First-principles data

When trigonal BaSbAsO₆(112̄0) in P312 (5.1 Å thick film) is calculated with PBEsol, the surface formation energy is 0.78 J/m^2. When a boron substitutional on carbon (B_C) in trigonal Ti₄Mg₂CN in P3̄m1 (1-in-4 replacement) is calculated with OFR2 (remark: doubtful: it includes the strain energy of another functional's geometry), the ΔE_sub is 1.51 eV. We ran BEEF-vdW on orthorhombic Pd₂PtFe₃ in Pmmm and found that its average DOS within approximately ±0.2 eV of the Fermi level is 0.619 states/eV per atom, its spin polarization near the Fermi level is -52.65 % and its largest single-site spin moment (m_max) is 2.941 μ_B. We ran mBEEF on tetragonal Al₅PdZr in P4/mmm and found that its average DOS within approximately ±0.4 eV of the Fermi level is 0.369 states/eV per atom. We ran PET-OMAD-S (machine-learned potential) on monoclinic Sn₅MgTe₆ in C2/m and found that its isotropic shear modulus μ (Hill approximation) is 21.98 GPa, its polycrystalline Young's modulus (Hill) is 55.44 GPa, its Poisson's ratio (Hill) is 0.261, its polycrystalline longitudinal elastic wave velocity vl is 3.274 km s⁻¹, its polycrystalline transverse sound velocity is 1.862 km s⁻¹ and its Debye temperature (elastic) is 197.9 K. When monoclinic Cu₅Mg(100) in C2/m (3.9 Å thick film) is calculated with PBEsol, the WF is 4.49 eV. We ran r²SCAN+D4 on a silver substitutional on zinc (Ag_Zn) in monoclinic ZnNaRbS₂ in C2/c (1-in-6 replacement) and found that its M_tot per cell is 1 μ_B and its largest single-site spin moment (m_max) is 0.210 μ_B. We ran r²SCAN+SOC on the (110) surface of CaMgAu2 in P4/mmm (9.7 Å film) (remark: doubtful: it includes the strain energy of another functional's geometry) and found that its surface formation energy is 0.73 J/m^2. When a neutral interstitial oxygen atom (Oᵢ) in trigonal HgScCsF₆ in P312 (27-site supercell) is calculated with r2SCAN, the maximum host-atom displacement Δr_max is 1.289 Å. In the lab, ZnS (P63mc) shows a band gap of 3.91 eV (2H, 2 K, gap at Gamma). We ran HSE06 on wurtzite ZnS in P63mc and found that its computed width of the largest electronic gap close to EF is 3.451 eV and its computed occupied-unoccupied gap is 3.451 eV. When rhombohedral ordered In₀.₅Al₀.₅Sb(112̄0) in R3m (6.7 Å thick film) is calculated with PBEsol, the ionization energy is 4.79 eV. We ran PBEsol+DMFT on orthorhombic MnIn₂TeO₈ in Cmmm and found that its highest long-lived on-site d-electron moment in the paramagnetic (PM) phase is 3.000 μ_B and its largest unscreened (instantaneous) d-shell local moment is 3.192 μ_B. We ran r²SCAN+rVV10 on a neutral vacant indium site (Va_In) in tetragonal InPd₆Mn in P4/mmm (32-atom supercell, referenced to the pure elements) and found that its E_f is 3.50 eV. We ran HSE06 on a neutral vacant platinum site (Va_Pt) (next to 10 Ni and 2 Pt) in orthorhombic Ni₅Pt₃ in Cmmm (32-site supercell) and found that its M_tot per cell is 25.36 μ_B and its largest single-site spin moment (m_max) is 1.318 μ_B. We ran r2SCAN on a neutral strontium interstitial (Srᵢ) in trigonal SrLi₂Se₂ in P3̄m1 (30-site supercell) (remark: doubtful) and found that its M_tot per cell is 0.251 μ_B and its largest single-site spin moment (m_max) is 0.020 μ_B. We ran HISS on monoclinic ordered InP₀.₄As₀.₆(100) in C2 (14.2 Å thick film) and found that its electron affinity (EA) is 3.54 eV. When undoped AgNCO (Cmcm) is measured, the optical gap is 4.0 eV (optical). When a chlorine substitutional on oxygen (Cl_O) in orthorhombic AgNCO in Cmcm (Cl doping level: 12.5%) is calculated with LDA (remark: doubtful: the moment doesn't fit the electron count, so bands are partly filled on this k-mesh), the computed width of the largest electronic gap close to EF is 1.869 eV and the computed occupied-unoccupied gap is 0.000 eV. When monoclinic Sn₉Cu₁₀Cd₂Au₃La₆ in P2 (distant pair) is calculated with PBEsol (remark: doubtful), the pair binding energy (negative = bound) is 0.060 eV. We ran SevenNet-0 (machine-learned potential) on a manganese substitutional on molybdenum (Mn_Mo) in trigonal Mo₂WTaN₄ in P3̄m1 (1-in-8 replacement) and found that its ΔE_sub is 0.28 eV. When triclinic ordered Hf₀.₅Zr₀.₅Ta₂AlC₄ in P1 is calculated with r2SCAN, the average distance from Zr to its 6 nearest neighbors is 2.270 Å. When tetragonal IrNb₈(100) in I4/mmm (4.8 Å thick film) is calculated with PBEsol, the surface formation energy is 2.90 J/m^2. We ran SevenNet-l3i5 (machine-learned potential) on RhNiCu2 in C2/m and found that its K0 is 185 GPa. When a (112̄0) slab of PbMg₂S₃ (≈8-Å-thick layer with the outermost Pb substituted by Hg, indices in the ordered crystal's lattice basis) is calculated with HSE06, the computed bandgap is 1.62 eV. When tetragonal AuPtTi(110) in I4mm (11.8 Å thick film) is calculated with r2SCAN, the average DOS within approximately ±0.2 eV of the Fermi level is 0.517 states/eV per atom.